Calculated properties

* Mo$_{3}$W [No. 225]: SG4 mean atomic volume 15.5 Å^3/atom
* Fe6GaGe [Fm-3m]: PET-OMat-S (machine-learned potential) mean atomic volume 12.1 Å^3/atom
* Hg$_{2}$S$_{6}$SeTeZn$_{6}$ [No. 6]: PBEsol mean atomic volume 22.0 Å^3/atom
* CO2 [C2]: WC mean atomic volume 9.2 Å^3/atom [experimental value: CO2 (Pa-3): volume 14.82 Å³/atom (150 K, diffraction)]